Calculated properties

r2SCAN meta-GGA run on SbSc₃ [Pm-3m, #221] finished: V/N = 22.8 Å³ per atom
r²SCAN+rVV10 run on Na3NdBi4 [P4/mmm] finished: V/N = 28.8 Å³ per atom
r2SCAN meta-GGA run on NiAs-type BaO [P63/mmc] finished: V/N = 21.2 Å³ per atom
r2SCAN meta-GGA run on PbRbSc [P4/nmm, #129] finished: V/N = 37.8 Å³ per atom
r2SCAN meta-GGA run on LaNaS₂ [I4₁/amd, #141] finished: V/N = 25.6 Å³ per atom
r²SCAN+rVV10 run on Ba2InO3F [I4mm] finished: V/N = 17.0 Å³ per atom
r2SCAN meta-GGA run on PdSn₄ [Im-3m, #229] finished: V/N = 26.3 Å³ per atom [experiment: PdSn4 (Aea2): volume 23.55 Å³/atom (diffraction)]
r2SCAN meta-GGA run on CuGe2P2 [I41/amd] finished: V/N = 19.4 Å³ per atom
r²SCAN+rVV10 run on MoO₃ [Pc, #7] finished: V/N = 12.9 Å³ per atom [experiment: MoO3 (Pnma): volume 12.69 Å³/atom (diffraction)]
r2SCAN meta-GGA run on O₃PbSr [R3c, #161] finished: V/N = 14.9 Å³ per atom [experiment: O3PbSr (Pnma): volume 14.54 Å³/atom (diffraction)]
r2SCAN meta-GGA run on AsCsF₇Sb [P-1, #2] finished: V/N = 19.4 Å³ per atom
r2SCAN meta-GGA run on B₄F₃HO₅ [Pc, #7] finished: V/N = 8.8 Å³ per atom